PET-MAD-S 1.6 (machine-learned potential) gives InBAl2N4 [P3m1, #156] a volume of 11 Å³/atom.
DFT (PBEsol) predicts that cubic perovskite CsCaF3 [Pm-3m] has a density of 4.209 g/cm³, a mean distance to the nearest neighbour of 2.433 Å, a lattice constant a of 4.493 Å and a mean distance from the Ca site to its 6 nearest neighbours of 2.247 Å. As measured, it has a = 4.524 Å (cubic perovskite).
DFT-LDA gives the cadmium gallium nitride Cd3GaN [Pm-3m, #221] a density of states within about 0.2 eV of the Fermi level of 0.585 states/eV per atom.
MACE-MPA-0 (machine-learned potential) predicts that the barium hafnium tin oxide Ba3Hf2SnO9 [P-3m1, #164] has a volume of 15 Å³/atom.
r2SCAN meta-GGA predicts that beta-MnO2 [P42/mnm] (-1.5% biaxial strain in the (001) plane, other dimensions held) has a net magnetic moment of 0.0 μB/atom.
rev-vdW-DF2 gives Ge3Si3N8 [Pm, #6] (uniaxial strain ∥ [001]: -1%) a mean electron effective mass of 0.37 m_e.
DFT (PBE) gives a 2D slab of HfSn3Se6S2 (in-plane strain: +1.5%, biaxial) a mean electron effective mass of 0.33 m_e.
WC predicts that Si3C [P-4m2] (+3.6% biaxial strain in the (001) plane) has a density of states within about 0.2 eV of the Fermi level of 0.072 states/eV per atom.
r2SCAN meta-GGA gives Cu6SnGa [Pmm2] (remark: doubtful: it includes the strain energy of another functional's geometry) a formation energy of 0.0 eV/atom.
PBE+rVV10L gives the scandium aluminum nitride ScAlN2 [P3m1, #156] a lowest optical phonon at the zone centre (negative if imaginary) of 202.1 cm⁻¹.
SevenNet-l3i5 (machine-learned potential) predicts that TaSbO5 [Amm2, #38] has an energy relative to the Cmcm order of 31.46 meV/atom.
CHGNet 0.3.0 (machine-learned potential) gives In3GaP2As2 [Amm2] a volume of 26 Å³/atom.
DFT (PBEsol) gives the titanium tantalum carbide TiTaC2 [P4/mmm, #123] (uniaxial strain ∥ [100]: -1%) a volume of 10 Å³/atom.
vdW-DF-cx gives the tin germanide SnGe [Imm2, #44] (uniaxial strain ∥ [010]: +2%) a density of states within about 0.2 eV of the Fermi level of 0.104 states/eV per atom, an energy relative to the unstrained cell of 2.458 meV/atom and a uniaxial stress, positive in tension of 1.307 GPa.
DFT (PBEsol) predicts that a sheet of Ge2PBr (-1% biaxial strain in its plane) has a mean distance to the nearest neighbour of 2.479 Å, a height between the outermost atoms of 8.524 Å, a shortest distance from Br to its first shell of neighbours of 2.656 Å and a longest distance from Br to its first shell of neighbours of 2.656 Å.
DFT (PBEsol) gives CaAg2GeO4 [I-42m] (+2.4% uniaxial strain along [100], other dimensions held) an energy relative to the unstrained cell of 2.764 meV/atom and a uniaxial stress, positive in tension of 2.792 GPa.
DFT (PBE) predicts that PdTeSe [C2/m, #12] (uniaxial strain ∥ [010]: +1.5%) has a longest distance from Pd to its first shell of neighbours of 2.710 Å and a mean transverse strain of -0.533 %.
MACE-MPA-0+D3(BJ) (machine-learned potential) gives Al4PAs3 [Pmm2, #25] a lowest optical phonon at the zone centre (negative if imaginary) of 88.67 cm⁻¹.
CHGNet 0.3.0 (machine-learned potential) predicts that B1 ZrN has a volume of 12 Å³/atom. Experiment gives ZrN (Fm-3m) a volume of 11.99 Å³/atom (diffraction).
DFT-LDA gives ScNbCo2Bi2 intermetallic [R3m, #160] (in the ScNbCo2Sb2 lattice) a mean distance to the nearest neighbour of 2.510 Å and a mean distance from the Bi site to its first shell of neighbours of 2.727 Å.
vdW-DF-C09 gives Ti2SSe3 [P3m1] a density of states within about 0.4 eV of the Fermi level of 0.300 states/eV per atom.
rSCAN predicts that the lithium calcium phosphide LiCaP [P-62m, #189] (ε_biax = +2% in the (0001) plane) has a mean electron effective mass of 0.39 m_e.
PBE+U predicts that BaNiWSnO6 [F-43m, #216] has a net magnetic moment of 0.2 μB/atom.
DFT (PBEsol) predicts that the hafnium titanium boride HfTiB4 [P6/mmm, #191] (uniaxial strain ∥ [0001]: +3.6%) (remark: without LO-TO splitting) has a highest zone-center phonon frequency of 886 cm-1.
TPSS predicts that Co3Ni5Si3Ge [Pm, #6] (remark: doubtful: it includes the strain energy of another functional's geometry) has a formation energy of -0.5 eV/atom.
DFT (PBEsol) gives gamma-Sn3N4 a lowest optical phonon at the zone centre (negative if imaginary) of 99.93 cm⁻¹.
DFT (PBE) predicts that Hg4SSeTe2 [Pmm2, #25] (remark: doubtful) has a density of states within about 0.2 eV of the Fermi level of 0.482 states/eV per atom.
LAK predicts that Au3CuSn4 intermetallic [P2/m, #10] (ε_biax = -1.6% in the (010) plane) has a density of states within about 0.2 eV of the Fermi level of 0.305 states/eV per atom.
r2SCAN meta-GGA predicts that AlGaAsP [Pmm2, #25] (ε_biax = +1.2% in the (010) plane) has a hole mass (harmonic mean over directions) of 0.245 m_e, an energy relative to the unstrained cell of 3.434 meV/atom and a mean in-plane stress, positive in tension of 2.088 GPa.
HSE06@PBE gives the magnesium zinc selenide MgZn2Se3 [P3m1, #156] a calculated smallest direct gap of 2.350 eV.
HSE06 hybrid DFT predicts that the lithium copper fluoride Li3CuF6 [P21/c, #14] has a net magnetic moment of 0.2 μB/atom.
DFT (PBE) gives Pb3Cd3S2Se4 [P4mm, #99] (ε_biax = +1.6% in the (110) plane) a volume of 27 Å³/atom.